DFT results

Task: estimate the DFT (PBE) result for NaLuSSe(110) [#109] (11.9 Å thick film).
Answer: calculated smallest direct gap 2.199 eV

Task: estimate the HSE06@PBE result for pyrite-type PtP2 [Pa-3].
Answer: calculated smallest direct gap 2.123 eV

Measurements on bulk ZnS (2H, P63mc) find a band gap of 3.91 eV (2 K, gap at Gamma).
Task: estimate the PBE+D3 result for the (10-10) surface of wurtzite ZnS [P63mc] (9.8 Å film).
Answer: calculated smallest direct gap 2.366 eV

Q: What does HSE03 give for a 2D slab of BiSb7Te12 [#160] (1L)?
A: The calculated smallest direct gap is 1.080 eV.

In the lab, BN (hexagonal (h-BN), P63/mmc) shows a smallest direct gap of 6.4 eV (film, 300 K, photocurrent spectroscopy).
Task: estimate the HSE03 result for wurtzite BN(11-20) (3.8 Å thick film).
Answer: calculated smallest direct gap 3.832 eV

Task: estimate the SCAN result for the (010) surface of CdV2O6 [C2/m] (3.6 Å film).
Answer: calculated smallest direct gap 2.874 eV

Measurements on bulk MoTe2 (P63/mmc) find a smallest direct gap of 1.06 eV (spectroscopic ellipsometry).
Task: estimate the DFT (r2SCAN) result for a 2D slab of 3R-MoTe2 (2-layer slab).
Answer: calculated smallest direct gap 1.113 eV

Task: estimate the hybrid DFT (HSE06) result for wurtzite SiGe [P63mc].
Answer: calculated smallest direct gap 1.041 eV

Q: What does DFT-LDA give for ScGe2SbS5 [#156]?
A: The calculated smallest direct gap is 0.722 eV.

Experiment gives ZrO2 (tetragonal, P42/nmc) a smallest direct gap of 5.87 eV (film, nanostructure, 5 nm layers in Al2O3 nanolaminate, Al2O3 absorption subtracted, optical transmission and reflection).
Q: What does HSE06@PBE give for the (100) surface of ZrO2 [P42/nmc] (7.2 Å film)?
A: The calculated smallest direct gap is 5.373 eV.

Task: estimate the HSE06@PBE result for a 2D slab of GaInSeTe [#8] (1L).
Answer: calculated smallest direct gap 2.171 eV

Task: estimate the LDA+U result for VTaO5(010) [#11] (7.4 Å thick film).
Answer: calculated smallest direct gap 1.821 eV

Task: estimate the DFT (r2SCAN) result for GaTlSe2 [#140].
Answer: calculated smallest direct gap 0.573 eV

Q: What does SCAN give for a 2D slab of BiSbSeTe2 [#11] (1L)?
A: The calculated smallest direct gap is 1.170 eV.

Task: estimate the DFT (PBEsol) result for Cd2SeTe(11-20) [#156] (8.9 Å thick film).
Answer: calculated smallest direct gap 1.532 eV

Q: What does hybrid DFT (HSE06) give for a sheet of HfSn4S10 [C2/m] (2 layers) (remark: doubtful: the k-mesh, or the interpolation on it, may be too coarse)?
A: The calculated smallest direct gap is 2.213 eV.

Task: estimate the HSE06@PBE result for ZrHfO4(010) [#11] (7.2 Å thick film).
Answer: calculated smallest direct gap 5.596 eV

Q: What does HSE06@PBE give for RbLuOS [R3m]?
A: The calculated smallest direct gap is 3.146 eV.

As measured, bulk InN (zincblende, F-43m) has a band gap of 0.61 eV (direct).
Task: estimate the TPSS result for InN(110) [#216] (5.4 Å thick film).
Answer: calculated smallest direct gap 0.779 eV

Task: estimate the GLLB-SC result for a 2D slab of MoSTe [#8] (1L).
Answer: calculated smallest direct gap 1.982 eV

In experiments on bulk ZnO (P63mc), the band gap is 3.2 eV (300 K).
Q: What does HSE06@PBE give for ZnO(100) [#136] (8.3 Å thick film)?
A: The calculated smallest direct gap is 2.909 eV.

Experimentally, bulk GeO2 (rutile, P42/mnm) has an optical gap of 5.35 eV (direct-allowed transition).
Q: What does DFT-LDA give for pyrite-type GeO2(001) (7.1 Å thick film)?
A: The calculated smallest direct gap is 1.343 eV.

Experiment gives bulk GaLiS2 (orthorhombic Pna21) a band gap of 4.15 eV (single crystal, optical absorption).
Task: estimate the HSE06@PBE result for GaLiS2(110) [#122] (4.0 Å thick film).
Answer: calculated smallest direct gap 4.315 eV

In experiments on bulk HgTe (F-43m), the band gap is 0 eV (a semimetal, at an unstated temperature).
Task: estimate the HSE06@PBE result for cinnabar HgTe(10-10) (10.4 Å thick film).
Answer: calculated smallest direct gap 0.930 eV